Computed values

Within HSE06, AlKSSe (space group P-1) (P-1 order with 43% unlike pairs) is found to have an average volume per atom of 29.4 Å3/atom.
Within PBEsol, Al12CuNi (space group R-3) (-1% uniaxial strain along [11-20]) is found to have an average volume per atom of 15.1 Å3/atom.
Within rVV10, C28H10F8Se4 (space group P2_1/c) is found to have an average volume per atom of 11.7 Å3/atom.
Pb2SSe (space group P3m1) was studied in PET-MAD-S 1.6 (machine-learned potential), where its average volume per atom equals 34.5 Å3/atom.
neptunium triiodide (NpI3) (space group P6_3/m) was studied in PBEsol+U (remark: not the ground state), where its average volume per atom equals 36.9 Å3/atom.
Al2Ga6P5Sb3 (space group R3m) (-1.6% biaxial strain in the (11-20) plane) was studied in PBEsol, where its average volume per atom equals 22.8 Å3/atom.
AlCu5Zn2 (space group I4/mmm) was studied in PBEsol, where its average volume per atom equals 12.1 Å3/atom.
Within PBEsol, Ti3Al7 (space group C2/m) (-1.2% biaxial strain in the (001) plane) is found to have an average volume per atom of 15.3 Å3/atom.
Within r2SCAN, Ba2Ti13O22 (space group Cmce) is found to have an average volume per atom of 11.1 Å3/atom. Experiment gives Ba2Ti13O22 (Cmce) a volume of 11.20 Å³/atom (diffraction).
Al2In3N5 (space group C2/m) was studied in PET-OMAD-S (machine-learned potential), where its average volume per atom equals 10.9 Å3/atom.
Within PET-OMat-S (machine-learned potential), Cu3Ga2Pt3 (space group Pmmm) is found to have an average volume per atom of 14.0 Å3/atom.
Within r2SCAN, Cr2O8Ti3 (space group C2/m) is found to have an average volume per atom of 10.4 Å3/atom.
germanium(IV) sulfide (GeS2) (space group I-42d) was studied in LDA (remark: doubtful: it relaxed to a cell whose proportions differ from the given one's by over 8%), where its average volume per atom equals 21.7 Å3/atom. Experimentally, it has a volume of 22.88 Å³/atom (diffraction).
KLaO6Sn2 (space group I-42m) (+1% biaxial strain in the (001) plane) was studied in r2SCAN, where its average volume per atom equals 13.5 Å3/atom.
Within r2SCAN, La3Tl (space group Pm-3m) is found to have an average volume per atom of 32.6 Å3/atom. In the lab, it shows a volume of 32.39 Å³/atom (diffraction).
Within PBEsol, Lu3RhO (space group R-3c) is found to have an average volume per atom of 18.3 Å3/atom.
Within PBEsol, Ni8Ru (space group I4/mmm) is found to have an average volume per atom of 10.8 Å3/atom.
Al5As4B2Bi3 (space group R3m) was studied in PET-OMAD-S (machine-learned potential), where its average volume per atom equals 23.4 Å3/atom.
Al3Ti5 (space group Cmmm) was studied in PET-OMAD-S (machine-learned potential), where its average volume per atom equals 16.0 Å3/atom.
Fe3Sn (space group Pm-3n) was studied in PBEsol, where its average volume per atom equals 13.4 Å3/atom. In the lab, Fe3Sn (P63/mmc) shows a volume of 13.98 Å³/atom (diffraction).
C5H8S3 (space group C2/c) was studied in HSE06+D3, where its average volume per atom equals 12.2 Å3/atom.
CrNiW (space group Imma) was studied in r2SCAN, where its average volume per atom equals 12.4 Å3/atom.
Ba2Br3I3Pb (space group P-6) was studied in HSE06, where its average volume per atom equals 35.9 Å3/atom.
Within PBEsol, thortveitite-type indium disilicate is found to have an average volume per atom of 12.1 Å3/atom. As measured, it has a volume of 11.89 Å³/atom (300 K, diffraction).